First-principles data

| formula | space group | case | method | remark | result | measured |
|---|---|---|---|---|---|---|
| Co5Ru4Ni | P3m1 | - | PBEsol | doubtful | formation enthalpy 0.13 eV per atom | - |
| C7H6ClNO4S | P-1 | -0.5% [001] uniaxial strain | HSE12 | doubtful: the cell may not be fully relaxed | calculated E_gap 4.00 eV | - |
| Ba3Mg2Cu2As4 | P-3m1 | - | SCAN | - | calculated E_gap 0.37 eV | - |
| CuZrF6 | I4/m | - | HSE06 | - | total magnetic moment per atom 0.12 μB per atom | - |
| As2O3 (arsenic trioxide) | R3m | -2% [1-100] uniaxial strain | LDA | doubtful: it relaxed to a cell whose proportions differ from the given one's by over 8% | calculated E_gap 2.34 eV | unstrained As2O3 (phase not stated): band gap 4.0 eV (approximate value) |
| ordered Ga0.75Al0.25P | Cm | - | LDA | doubtful | CBM effective mass 0.27 m_0 | - |
| MgAu2Ga | Fm-3m | - | LAK | - | average DOS within approximately ±0.2 eV of the Fermi level 0.277 states/eV per atom; average vF 11.60 10⁵ m/s | - |
| C5H8Te3 | C2/c | - | rVV10 | - | formation enthalpy 0.10 eV per atom | - |
| C6H4BClF3AsO2 | C2/c | - | rVV10 | - | V/N 13.3 Å³ per atom | - |
| CS2 (carbon disulfide) | Pa-3 | (001)-plane biaxial strain: +1.6%, cell clamped out of plane | SevenNet-l3i5+D3(BJ) (machine-learned potential) | - | E_strained − E_unstrained 0.792 meV per atom; average in-plane stress (σxx + σyy)/2 (tensile > 0) 0.272 GPa | - |
| Ca2C | Fm-3m | - | HSE06 | - | formation enthalpy 0.36 eV per atom | - |
| Cu3TaS3Te | R3m | -1% [1-100] uniaxial strain | r2SCAN | doubtful | CBM effective mass 1.13 m_0 | - |
| Co3Mn | P-6m2 | lattice parameters set to Co3Pt values | BEEF-vdW | - | average DOS within approximately ±0.2 eV of the Fermi level 1.122 states/eV per atom; average vF 2.281 10⁵ m/s; spin polarization around the Fermi energy -64.61 %; max. atomic spin moment ms 3.302 μB | unstrained Co0.75Mn0.25 (alloy, Fm-3m): ordered moment 0.6 μB (for Co, average moment) |
| Mg3MoN3 | Cmcm | - | r²SCAN-L | - | average DOS within approximately ±0.4 eV of the Fermi level 0.104 states/eV per atom | - |
| ordered Sn0.6Si0.4 | R3m | +1.6% [11-20] uniaxial strain | r2SCAN | - | E_strained − E_unstrained 1.679 meV per atom; longitudinal stress in uniaxial tension (+) or compression (−) 1.328 GPa | - |
| C2Br6Se | P21/m | under 3 GPa pressure | rev-vdW-DF2 | doubtful | CBM effective mass 0.95 m_0 | - |
| AlPSe | P21/m | - | MACE-MPA-0+D3(BJ) (machine-learned potential) | without LO-TO splitting | highest Γ-point phonon frequency 405 cm-1 | - |
| hexagonal La2O3 | P-3m1 | +1% biaxial strain in the (11-20) plane | PBEsol | - | V/N 16.1 Å³ per atom | unstrained La2O3 (Ia-3): volume 18.62 Å³/atom (diffraction) |
| V6SnSb | Pm-3 | - | MS-PBEl | doubtful: the cells may be in different spin or electronic states, so their differences needn't come from the stated change | average DOS within approximately ±0.2 eV of the Fermi level 1.004 states/eV per atom | - |
| Al5InNP3As2 | Pm | - | HSE06 | - | calculated direct band gap 0.628 eV; hole effective mass mh* harmonically averaged over directions 0.305 m_0 | - |
| CsCl-type AgLa | - | - | optB88-vdW | - | calculated E_gap 0.00 eV | band gap 0 eV (a metal, no gap) |
| Ni2CuGa | P4/mmm | lattice parameters set to Ni2CuSn values | PBEsol | doubtful | average vF 3.027 10⁵ m/s | - |
| KPbCoH6 | Cm | - | HSE06 | - | calculated direct band gap 3.139 eV | - |
| In4AlP4Sb | Imm2 | at 1 GPa | LDA | doubtful: the gap is so narrow that the bands may be inverted | CBM effective mass 0.05 m_0 | - |
| Fe5Ni6Al | Immm | +1.5% [001] uniaxial strain | PBEsol | - | V/N 10.9 Å³ per atom | - |
| MgBeMn2Te4 | Cm | - | evGW@r²SCAN | - | calculated E_gap 3.33 eV | - |
| Zr6CO2 | P-31m | on the lattice of Ti6CO2 | PBEsol | - | average DOS within approximately ±0.2 eV of the Fermi level 0.777 states/eV per atom | - |
| LaRu2Ga | Cmcm | - | vdW-DF-cx | - | average DOS within approximately ±0.2 eV of the Fermi level 0.779 states/eV per atom | - |
| Ti6Ga2P | P-62m | - | r2SCAN | - | formation enthalpy -0.72 eV per atom | - |
| BeCd6S7 | R3 | - | PET-OMAD-S+D3(BJ) (machine-learned potential) | - | formation enthalpy -0.72 eV per atom | - |
| NbPt | P2/m | - | PBEsol | - | formation enthalpy -0.69 eV per atom | - |
| FeAs (iron arsenide) | I41md | - | HSE06 | - | total magnetic moment per atom 1.46 μB per atom | - |